First-principles data

| Formula | Symmetry | System | Functional | E_f [eV atom⁻¹] | experiment |
|---|---|---|---|---|---|
| LiCuSe | P4/nmm | - | r2SCAN | -0.71 | - |
| SrCuAu | P-6m2 | - | r2SCAN+rVV10 | -0.45 | - |
| Ba2Y5Mg6 | P4/mmm | - | r2SCAN | -0.07 | - |
| K2Mg(SeO3)2 | R-3m | - | r2SCAN | -1.72 | - |
| Ba3Ti2GeO9 | Cm | - | r2SCAN | -3.06 | - |
| ZnGeCl4 | P2_1/c | - | r2SCAN+D4 | -1.14 | - |
| Tc13ZnSi21P | P-1 | - | r2SCAN | -0.53 | - |
| Sr2La2Sb3 | Fdd2 | - | r2SCAN | -1.33 | - |
| SrPt3In2 | P6/mmm | - | r2SCAN | -0.76 | - |
| WTeO5 | P2_1 | - | r2SCAN | -1.76 | - |
| TlAsS2 | R-3 | - | r2SCAN+rVV10 | -0.28 | - |
| Li2BaGe | Pmmn | - | r2SCAN | -0.47 | - |
| Rb4Na2(O2)3 | Immm | - | r2SCAN | -1.08 | - |
| Al2ZrTe4Cl2 | P-3m1 | - | r2SCAN+D4 | -1.07 | - |
| cubic double perovskite Ba2ZnWO6 | - | - | r2SCAN | -2.71 | - |
| Li2La2Ge3 | Cmcm | - | r2SCAN+rVV10 | -0.82 | - |
| PbIBr | Pnma | - | r2SCAN+rVV10 | -0.89 | - |
| ScTaS2 | P-6m2 | - | r2SCAN | -1.46 | - |
| Ba2PtH6 | Fm-3m | - | r2SCAN | -0.56 | - |
| SrMg5Sn3 | Cmcm | - | r2SCAN | -0.34 | - |
| CsCu3ZnTe3 | R3m | - | r2SCAN+rVV10 | -0.28 | - |
| TlSbO3 | P-31c | - | optB86b-vdW | -1.33 | - |
| NaAu2P | I4_1/amd | - | r2SCAN+rVV10 | -0.33 | - |
| Fe2P-type Mn2P | P-62m | - | r2SCAN | -0.54 | - |
| Ba4SnTe5 | Imm2 | - | r2SCAN | -1.72 | - |
| Ni2BeH2 | I4/mmm | - | r2SCAN | -0.10 | - |
| Ba3Rh(CN)3 | P63/m | - | r2SCAN | -0.74 | - |
| LiPd2H2 | I4/mmm | no spin | r2SCAN | -0.18 | - |
| gamma TiAl | - | - | PBEsol | -0.40 | formation enthalpy -72.7 kJ/mol |
| CsSrAs | Pnma | - | r2SCAN+rVV10 | -1.01 | - |
| Lu2Fe2Ge2C | C2/m | - | r2SCAN | -0.54 | - |
| Cr2Se3 | C2/m | - | r2SCAN+rVV10 | -0.79 | Cr2Se3 (phase not stated): formation enthalpy -268 kJ/mol (derived from transport rate data, chemical transport rates) |